ordered In₂.₅Al₀.₅N₂Sb in #25
functional: HSE06
calculated Eg: 0.0 eV

BeZnSe2 in Pm
functional: HLE17
calculated Eg: 3.3 eV

KAgHgS₂ in #12, +3% biaxial strain in the (010) plane, other dimensions held
functional: evGW@r²SCAN
calculated Eg: 1.1 eV

monoclinic strontium aluminate, -1.5% biaxial strain in the (010) plane, other dimensions held
functional: LDA
calculated Eg: 4.3 eV
experimental value: unstrained SrAl2O4 (P21): optical gap 6.5 eV (onset of fundamental absorption in VUV spectra)

Lu₃O₈ in #189
functional: LDA+U
calculated Eg: 0.0 eV

Mo₃VS₈ in #194
functional: HSE12s
calculated Eg: 0.0 eV

Ti₂WPt₃ in #156, at 9 GPa
functional: PBEsol
calculated Eg: 0.0 eV

SnO2 in P6222
functional: TASK
calculated Eg: 3.8 eV
experimental value: SnO2 (tetragonal, P42/mnm): band gap 3.6 eV

Pb2GeTe3 in Immm
functional: HSE06
calculated Eg: 0.9 eV

TiPtPb in #216
functional: HSE06
calculated Eg: 1.1 eV

PtCuO₂ in #10
functional: PBE0
calculated Eg: 2.1 eV

Hf6AlGa in P-6m2
functional: BEEF-vdW
calculated Eg: 0.0 eV

AgCr₄MnSe₈ in #216, -1.6% biaxial strain in the (001) plane
functional: HSE06
calculated Eg: 0.0 eV

Ti₄Mo₃ in #8, +2% biaxial strain in the (010) plane
functional: HSE12
calculated Eg: 0.0 eV

Ag₆AsPS₈ in #6
functional: evGW@r²SCAN
calculated Eg: 2.1 eV

Ba₆Cr₃O₁₄ in #143, on the lattice of Ba6Mo3O14
functional: PBEsol
calculated Eg: 0.0 eV